Simulation summary

Q: What does DFT-PBEsol give for SnC in P63mc (at 4 GPa)?
A: The volume is 15 Å³ per atom.

Task: estimate the MACE-MPA-0+D3(BJ) (machine-learned potential) result for Mo4SSeTe6 in Pm (+0.5% uniaxial strain along [010]).
Answer: volume 23 Å³ per atom

Q: What does DFT-PBEsol give for ScInAlN3 in P3m1 (+1% biaxial strain in the (0001) plane)?
A: The volume is 11 Å³ per atom.

Q: What does DFT-PBEsol give for FeMo$_{2}$ in P$\bar{3}$m1, no. 164 (ordering with P$\bar{3}$m1 symmetry, 67% of pairs unlike)?
A: The volume is 14 Å³ per atom.

Q: What does PET-OMat-S (machine-learned potential) give for WMoCo$_{6}$ in P$\bar{6}$m2, no. 187 (at 10 GPa)?
A: The volume is 11 Å³ per atom.

Q: What does PET-OMat-S (machine-learned potential) give for In$_{3}$Al$_{2}$Sb$_{5}$ in R3m, no. 160 (at 1.5 GPa)?
A: The volume is 33 Å³ per atom.

Task: estimate the DFT-r2SCAN result for LaFeAl$_{2}$O$_{6}$ in Fm$\bar{3}$m, no. 225 (remark: not the ground state).
Answer: volume 10 Å³ per atom

Q: What does PBE+D3 give for Cd$_{2}$SeTe in P3m1, no. 156 ((0001) biaxial strain, ε = +0.8%)?
A: The volume is 32 Å³ per atom.

Task: estimate the r²SCAN+rVV10 result for PbSb$_{2}$Te$_{4}$ in R$\bar{3}$m, no. 166 ((0001) biaxial strain, ε = +1.5%).
Answer: volume 34 Å³ per atom

Task: estimate the PET-MAD-S 1.6 (machine-learned potential) result for In$_{2}$Sb$_{2}$Se$_{3}$Te$_{3}$ in Imm2, no. 44 (uniaxial [001] strain of -3%).
Answer: volume 28 Å³ per atom

As measured, Ca2SiO4 (P21/c) has a volume of 12.33 Å³/atom (diffraction).
Q: What does vdW-DF-cx give for K2NiF4-type Ca$_{2}$SiO$_{4}$ in I4/mmm, no. 139?
A: The volume is 11 Å³ per atom.

Task: estimate the Tersoff (force field) result for wurtzite SiGe (uniaxial [1$\bar{1}$00] strain of -2%).
Answer: volume 21 Å³ per atom